Simulation summary

As measured, HfMnGe (P-62m) has a = 6.699, c = 3.803 Å. GGA-PBEsol predicts that HfMnGe in P-62m has an a of 6.536 Å, a c-axis length of 3.767 Å, a density ρ of 10.94 g/cc, a ⟨dNN⟩ of 2.560 Å, a shortest center-to-vertex distance in the Mn coordination polyhedron of 2.450 Å and a d_max from Mn to its first coordination shell of 3.023 Å.